When LaTaO4 (Cmc21) is measured, the volume is 13.61 Å³/atom (diffraction). We ran SevenNet-0+D3(BJ) (machine-learned potential) on lanthanum tantalate (P2/c) and found that its atomic volume is 13.8 Å^3/atom.
We ran DFT (PBE) on clinopyroxene magnesium metagermanate (under uniaxial strain of +3.6% in the [001] direction, other dimensions fixed) and found that its electron band mass is 0.35 m₀.